With DFT-PBE, we obtain for delafossite YCuO2 (R-3m, #166) (uniaxial strain ε = +0.5% along [0001]) an energy difference ΔE with respect to the unstrained lattice of 0.253 meV atom⁻¹ and an applied uniaxial stress (σ > 0 for tension) of 1.022 GPa.

With LAK, we obtain for HfTaGeO6 (Imm2, #44) (under an applied pressure of 10 GPa) an average DOS within approximately ±0.2 eV of the Fermi level of 0.094 states/eV per atom.

Calculations on In4GaP3Sb2 (R3m, #160) (+1.5% (0001) biaxial strain, out-of-plane dimension fixed) with PET-MAD-S 1.6 (machine-learned potential) yield an energy difference ΔE with respect to the unstrained lattice of 4.699 meV atom⁻¹ and an average in-plane stress (tensile positive) of 1.726 GPa.

Calculations on AuAl5S8 (F-43m, #216) with AM05 yield a computed band gap E_g of 1.03 eV.

Calculations on Bi2Te2Se (R3m, #160) (uniaxial strain ε = -0.8% along [1-100]) with PET-OMat-S+D3(BJ) (machine-learned potential) yield a volume per atom of 31.9 Å³/atom.

With DFT-PBEsol, we obtain for Pd (Fm-3m) an elastic stiffness constant C44 of 77.24 GPa, a Poisson's ratio (Hill) of 0.382, an isotropic aggregate V_P of 4.773 km s⁻¹, a v_t (polycrystal) of 2.087 km s⁻¹ and a Debye temperature Θ_D from the average sound velocity of 287.2 K. In the lab, it shows a C44 of 71.73 GPa (single crystal, 300 K), a Poisson's ratio of 0.39 (polycrystal, 295 K), a longitudinal speed of sound of 4540 m/s (fcc, 293 K), a transverse speed of sound of 1900 m/s (fcc) and a Debye temperature of 270 K (resistivity, Bloch-Grüneisen fit, high-temperature value (theta/3 to theta)).

Calculations on HfZrO4 (Pmmn, #59) (uniaxial strain ε = +0.8% along [100]) with DFT-PBEsol (remark: doubtful) yield a reciprocal of the direction-averaged inverse hole effective mass of 1.171 mₑ.

Calculations on rock-salt GeSe (Fm-3m, #225) with DFT-r2SCAN yield a ΔE_f of -0.14 eV per atom. Experiment gives GeSe (Pnma) a formation enthalpy of -50.3 kJ/mol (298.15 K, fluorine combustion calorimetry).

Calculations on Ba2MnFeO6 (P4/mmm, #123) (uniaxial strain ε = -0.8% along [100]) with DFT-PBEsol yield an average DOS within approximately ±0.2 eV of the Fermi level of 0.338 states/eV per atom, a spin polarization near the Fermi level of 58.80 %, an energy difference ΔE with respect to the unstrained lattice of 0.527 meV atom⁻¹ and an applied uniaxial stress (σ > 0 for tension) of -1.634 GPa.

With DFT-r2SCAN, we obtain for B2AsSb (P-4m2) (+2% biaxial strain in the (001) plane) a min. optical phonon freq. at Γ (imag. as negative) of 161.3 cm^-1.

Calculations on VTiCN (R3m, #160) (uniaxial strain ε = +2.4% along [0001]) with MS2 yield an average DOS within approximately ±0.2 eV of the Fermi level of 0.411 states/eV per atom and an avg. Fermi velocity v_F of 4.270 10⁵ m/s.

With DFT (LDA), we obtain for hexagonal Ag2O an average DOS within approximately ±0.2 eV of the Fermi level of 0.609 states/eV per atom and an avg. Fermi velocity v_F of 4.038 10⁵ m/s.

Calculations on ZrTiGeSi3 (C2, #5) (under biaxial strain of -1% in the (001) plane) with SevenNet-0 (machine-learned potential) yield a volume per atom of 15.6 Å³/atom.

With r2SCAN+rVV10, we obtain for PbZnO2 (P4mm, #99) a ΔE_f of -1.21 eV per atom.

With DFT-PBEsol, we obtain for HfVO4 (P-421m, #113) (collinear AFM, moments changing sign from one (100) plane to the next) a crystal density of 7.394 g/cm³ and a mean nearest-neighbor separation of 1.932 Å.

Calculations on Zn2PCl (P3m1, #156) (under biaxial strain of +3% in the (0001) plane) with PBE+D3(BJ) yield a volume per atom of 23.1 Å³/atom.

Calculations on K2BaSnO4 (C2/m, #12) (under biaxial strain of +1.2% in the (100) plane) with SevenNet-l3i5+D3(BJ) (machine-learned potential) yield a volume per atom of 17.7 Å³/atom.

With DFT-PBE, we obtain for C54 TiSi2 (Fddd, #70) (under biaxial strain of +0.5% in the (001) plane) a volume per atom of 14.3 Å³/atom. In the lab, unstrained TiSi2 (Fddd) shows a volume of 14.14 Å³/atom (diffraction).

Calculations on La2ZrN2S2 (P-6m2, #187) with PET-MAD-S 1.6 (machine-learned potential) yield a ΔE_f of -1.70 eV per atom.

Calculations on Ba2SnTiO6 (P4/mmm) (+1% biaxial strain in the (110) plane) with DFT-PBE yield an a-axis length of 4.128 Å, a unit-cell parameter c of 8.279 Å, a crystal density of 6.323 g/cm³, a mean nearest-neighbor separation of 2.203 Å, a shortest O nearest-neighbour distance of 1.986 Å and a longest O bond length in the first coordination shell of 2.154 Å.

Calculations on h-BN (P63/mmc) (-4.5% biaxial strain in the (0001) plane, other dimensions held) with GW (G0W0 from PBE) yield a computed band gap E_g of 5.67 eV. Measurements on unstrained BN (hexagonal (α-BN), P63/mmc) find a band gap of 6.0 eV (approximate).

Calculations on InCuO (Aem2, #39) (uniaxial strain ε = -1% along [100]) with DFT-PBE yield an a-axis length of 10.47 Å, a lattice parameter b of 6.536 Å, a unit-cell parameter c of 6.245 Å, a crystal density of 6.042 g/cm³, a mean nearest-neighbor separation of 2.018 Å and a shortest In nearest-neighbour distance of 2.153 Å.

With DFT-PBE, we obtain for K3Au3Sb2 (R-3m, #166) a volume per atom of 31.9 Å³/atom. Measurements on it find a volume of 29.83 Å³/atom (diffraction).

Calculations on γ-Ni (spin polarisation off) with DFT-PBE yield an intraband plasma frequency ω_p (isotropic average) of 6.495 eV and a ⟨ρλ⟩ (orientational average) of 2.962 10⁻¹⁶ Ω m². As measured, Ni (Fm-3m) has a plasma energy of 4.9 eV and a product of resistivity and mean free path of 18.3 10⁻¹⁶ Ω m² (film, 295 K, by Fuchs' model, Fuchs-Sondheimer fit of resistivity against thickness).

With PET-OMAD-S (machine-learned potential), we obtain for Sr2HfTiO6 (P4/mmm, #123) (+4.5% (110) biaxial strain, out-of-plane dimension fixed) an energy difference ΔE with respect to the unstrained lattice of 59.16 meV atom⁻¹ and an average in-plane stress (tensile positive) of 14.72 GPa.

With MEAM (force field), we obtain for ω-Zr (P6/mmm, #191) a G_H of 26.32 GPa, a Young's modulus E in the Hill approximation of 72.14 GPa, an elastic stiffness constant C11 of 154.7 GPa, an elastic stiffness constant C12 of 81.94 GPa, an elastic stiffness constant C13 of 49.26 GPa and an elastic stiffness constant C33 of 166.3 GPa. In experiments on it, the shear modulus is 45.1 GPa (ultrasonic interferometry at 6.9-10.9 GPa) and the Young's modulus is 118.3 GPa (ultrasonic velocities).

With r2SCAN0, we obtain for PbSb2O6 (P-31m) (+1.5% biaxial strain in the (11-20) plane, other dimensions held) (remark: doubtful: the step to a band edge, which was taken from another method's bands, may not hold here) a computed band gap E_g of 4.22 eV. When unstrained PbSb2O6 (P-31m) is measured, the band gap is 3.54 eV (powder, UV-vis diffuse reflectance).

With MACE-MPA-0 (machine-learned potential), we obtain for CdZn5O6 (Cm) a ΔE_f of -1.48 eV per atom.

With MACE-MPA-0 (machine-learned potential), we obtain for a freestanding sheet of HfVS4 (uniaxial ΔL/L_0 = +0.8% along the in-plane direction orthogonal to a shortest lattice vector) an energy difference ΔE with respect to the unstrained lattice of 0.449 meV atom⁻¹ and a uniaxial stress as force per unit width (positive for tension) of 0.514 N/m.

Calculations on AgCuCr2O4 (C2/m) with PBE+rVV10L+U yield a magnetic moment per atom of 0.75 μB per atom.

With HSE06@PBE, we obtain for YGa3O6 (R3, #146) a computed band gap E_g of 4.22 eV.

Calculations on Ce3HfO8 (C2/m, #12) with DFT-PBEsol yield a K_0 of 207 GPa.